Computed values

Task: estimate the r2SCAN+rVV10 result for hexagonal Nd₃UO₆Cl₃ (No. 176).
Answer: mean atomic volume 16.1 Å3/atom

Task: estimate the G0W0@r2SCAN result for monoclinic magnesium chromate(VI) (No. 12).
Answer: calculated minimum direct band gap (G0W0+SOC) 5.08 eV and calculated G0W0+SOC direct–fundamental gap difference 0.00 eV

Q: What does HSE06 give for tetragonal BaAg₂O₂ (No. 141)?
A: The net magnetic moment μ is 0.00 μB/atom.

Q: What does r2SCAN give for tetragonal GdCuSb₂ (No. 129) (remark: the magnetic order is undecided)?
A: The net magnetic moment μ is 0.00 μB/atom.

Q: What does HSE06 give for YNbNi2Sn2 (R3m)?
A: The calculated minimum direct band gap is 1.20 eV.

Q: What does HSE06 give for BaSr2(PO4)2 (R-3m)?
A: The largest eigenvalue of the κ_l tensor at 300 K (HSE06 + BTE) is 1.25 W/(m·K).

Q: What does r2SCAN+rVV10 give for monoclinic Bi₂AsS₂ (No. 12)?
A: The calculated energy gap is 0.45 eV.

Q: What does time-dependent r2SCAN give for Li3RuO4 (P2/c)?
A: The position of the main maximum of −Im(1/ε) in TD-DFT is 23.9 eV.

Q: What does r2SCANh, of the electrons alone, at long wavelengths give for monoclinic SrTi₅O₁₁ (No. 14)?
A: The linear birefringence is 0.064 and the refractive index n is 2.237.

Task: estimate the r2SCAN+rVV10 result for Li2Ti3O7 (P21/m).
Answer: shear modulus 59 GPa and elastic modulus 149 GPa

Q: What does r2SCAN give for the (130) surface of Pd3Te2 (Cmcm)?
A: The work function Φ is 4.75 eV.

Q: What does r2SCAN give for MgHf4N5 (I4/m)?
A: The ΔR between polarizations at 633 nm is 18 points.

Task: estimate the Boltzmann equation in r2SCAN+U result for olivine MnFeSiO₄ (temperature: 300).
Answer: mean relative phonon linewidth at 300 K (r2SCAN+U) 3.5 % and relative contribution of phonon coherences to the lattice thermal conductivity at 300 K (BTE, r2SCAN+U) 15.29 %

Task: estimate the r2SCAN result for tetragonal HfCoGa₅ (No. 123).
Answer: shear modulus 61 GPa and elastic modulus 157 GPa

Q: What does r2SCAN give for Lu2BC2 (I4/mmm)?
A: The mean atomic volume is 13.4 Å3/atom.

Task: estimate the r2SCAN result for the (110) orthorhombic AgCuVO₄ surface (No. 62).
Answer: surface energy σ 0.61 J/m2

In the lab, Sr2MgReO6 (I4/mmm) shows a volume of 12.30 Å³/atom (diffraction).
Task: estimate the r2SCAN result for monoclinic Sr₂MgReO₆ (No. 12).
Answer: mean atomic volume 12.2 Å3/atom

Q: What does an optimally tuned hybrid (PBE-based) give for CaC2O2N2 (R3c)?
A: The calculated E_g^dir − E_g (optimally tuned hybrid) is 0.03 eV, the tuned fraction of short-range exact exchange is 31.2 % and the mean-square spread of the Wannier orbital chosen for optimal tuning is 3.71 Å².

Task: estimate the r2SCAN+rVV10 result for rucklidgeite (PbBi₂Te₄).
Answer: a-axis lattice thermal conductivity at 300 K (r2SCAN, phonon BTE) 1.53 W/(m·K), lattice thermal conductivity along the b axis at 300 K (BTE, r2SCAN) 1.53 W/(m·K), phonon thermal conductivity along the c axis at 300 K from r2SCAN Boltzmann transport calculations 0.73 W/(m·K), MFP below which phonons contribute 50% of κ_lat at 300 K (r²SCAN, BTE) 20.0 nm, mean κ_lat at 300 K with no phonon–isotope scattering (r2SCAN phonon BTE) 1.27 W/(m·K) and 4-phonon to total scattering rate ratio for heat-carrying modes (phonon BTE, r2SCAN, 300 K) 10.2 %

Task: estimate the r2SCAN, on the structure from r2SCANh result for orthorhombic Mg₄TeSe₂S (No. 31).
Answer: high-frequency dielectric constant calculated with r2SCAN 4.37

Task: estimate the HSE06 result for rhombohedral HgGa₄As₄S (No. 160).
Answer: largest eigenvalue of the κ_l tensor at 300 K (HSE06 + BTE) 9.13 W/(m·K)

Task: estimate the r2SCAN result for CsSbS2 (P21/c).
Answer: clamped-ion dielectric permittivity ε(∞) 4.90, minimum optical phonon frequency at q = 0 30 1/cm, frequency of the highest optical mode at the Γ point (LO–TO splitting included) 382 1/cm and average polar-mode frequency ⟨ω⟩ 55 1/cm

Task: estimate the r2SCANh result for monoclinic Sr₃Ge₂O₇ (No. 14).
Answer: enthalpy of formation -2.66 eV atom⁻¹

Q: What does a fit to the RPA's screening (on r2SCAN's bands) give for wurtzite gallium monoarsenide?
A: The range-separation parameter μ is 1.21 Å⁻¹.

Q: What does r2SCAN+rVV10 give for monoclinic Ga₄Se₃S₂ (No. 12)?
A: The enthalpy of formation is -0.54 eV atom⁻¹.

Q: What does DD-r2SCANH with spin-orbit coupling give for rhombohedral GaAlO₃ (No. 148)?
A: The bandgap difference (lowest direct − fundamental, DD-r2SCANH) is 0.12 eV.

Q: What does r2SCAN give for the (100) surface of SrGa2O4 (Pnma)?
A: The surface energy σ is 1.04 J/m2.

Q: What does r2SCAN give for monoclinic Ca₂Sn₃O₈ (No. 12)?
A: The incompressibility is 122 GPa.

Q: What does r2SCAN give for shandite-type Co₃Sn₂S₂?
A: The incompressibility is 113 GPa.

Task: estimate the r2SCAN result for the (116) surface of ThCr2Si2-type SrPd2Sb2 (I4/mmm).
Answer: work function Φ 3.86 eV

Task: estimate the r2SCAN result for orthorhombic potassium monophosphide (No. 19).
Answer: a-axis lattice thermal conductivity at 300 K (r2SCAN, phonon BTE) 1.62 W/(m·K), lattice thermal conductivity along the b axis at 300 K (BTE, r2SCAN) 0.82 W/(m·K), phonon thermal conductivity along the c axis at 300 K from r2SCAN Boltzmann transport calculations 0.81 W/(m·K), MFP below which phonons contribute 50% of κ_lat at 300 K (r²SCAN, BTE) 7.1 nm, mean κ_lat at 300 K with no phonon–isotope scattering (r2SCAN phonon BTE) 1.08 W/(m·K) and 4-phonon to total scattering rate ratio for heat-carrying modes (phonon BTE, r2SCAN, 300 K) 9.2 %

Q: What does r2SCAN+rVV10 give for tetragonal Li₂ZnSiS₄ (No. 82)?
A: The incompressibility is 51 GPa.